Computed values

η-Mn3N2 (I4/mmm) (no spin) was studied in r2SCAN, where its volume per atom equals 9 Å^3/atom.
Within MS-B86bl, CaI4K2 (I4/mmm) is found to have a volume per atom of 52 Å^3/atom.
Within PET-OMAD-S (machine-learned potential), BaGe2Ru2 (Fddd) (-1.5% isotropic strain within the (010) plane) is found to have a volume per atom of 21 Å^3/atom.
Within SevenNet-l3i5 (machine-learned potential), Cd6Se4TeS (C222) is found to have a volume per atom of 30 Å^3/atom.
O3-sodium cobalt oxide (R-3m) was studied in CHGNet 0.3.0 (machine-learned potential), where its volume per atom equals 10 Å^3/atom.
Within PET-OMat-S (machine-learned potential), AgCoMg4Pd2 (R-3m) (remark: not the ground state) is found to have a volume per atom of 16 Å^3/atom.
CsF6Fe (R-3) was studied in MS1, where its volume per atom equals 18 Å^3/atom.
Within LDA, C2CrMo (P-6m2) is found to have a volume per atom of 9 Å^3/atom.
Within PBEsol, Au6NbTaZn4 (P4/mmm) (at a pressure of 15 GPa) is found to have a volume per atom of 15 Å^3/atom.
Experimentally, SnS (Pnma) has a volume of 24.19 Å³/atom (diffraction). Within r²SCAN+rVV10, β-tin monosulfide is found to have a volume per atom of 24 Å^3/atom.
AuCaHg3 (I4mm) was studied in PBEsol, where its volume per atom equals 24 Å^3/atom.
Within PBEsol, TcCuF6 (R-3) (-0.75% biaxial strain in the (0001) plane) is found to have a volume per atom of 12 Å^3/atom.